## AgLuZn [P-62m]
r2SCAN results
polycrystalline shear modulus in the Voigt-Reuss-Hill approximation: 37.82 GPa
Hill Young's modulus EH: 99.07 GPa
elastic stiffness c11: 131.4 GPa
elastic stiffness c12: 55.25 GPa
elastic stiffness c13: 74.46 GPa
elastic stiffness c33: 109.4 GPa

## Pt2S3Te [P3m1], +1.5% biaxial strain in the (0001) plane
HSE06+D3(BJ) results
remark: without LO-TO splitting
maximum zone-center phonon frequency (no LO-TO splitting): 342 1/cm

## CO2 [P4_2/mnm], at 4 GPa
PBEsol+D3 results
calculated minimum direct energy gap: 7.131 eV

## BeInAlTeSe3 [P1]
PBEsol results
lowest optical phonon frequency at Γ (imaginary shown as negative): 65.51 1/cm

## 2H delafossite CuAlO2, +1.6% biaxial strain in the (10-10) plane
HSEsol results
calculated minimum direct energy gap: 3.862 eV
strain energy: 7.778 meV atom⁻¹
average in-plane stress (tensile positive): 7.757 GPa

## scheelite-type ScVO4 [I4_1/a]
r2SCAN results
bulk modulus B: 175 GPa
measured: ScVO4 (zircon, I41/amd): bulk modulus = 178 GPa (300 K, high-pressure powder XRD)

## CsKPdGe2 [P-6m2]
LDA results
remark: without LO-TO splitting
maximum zone-center phonon frequency (no LO-TO splitting): 389 1/cm

## VZr3Ti2N6 [P-3m1], on the lattice of HfZr3Ti2N6
HSE06 results
N(E) within ~0.4 eV of EF: 0.385 states/eV per atom

## SrYSn4 [I-4m2]
PBEsol results
formation energy per atom: -0.44 eV atom⁻¹

## InAl3AsSb3 [Cm], at 3 GPa
HSE06 results
mean atomic volume: 27.5 Å^3/atom

## LaFe2Ge2 [I4/mmm]
r2SCAN results
N(E) within ~0.2 eV of EF: 0.698 states/eV per atom

## RhNi2Al3 [P4/mmm]
PET-OMat-S (machine-learned potential) results
remark: without LO-TO splitting
maximum zone-center phonon frequency (no LO-TO splitting): 359 1/cm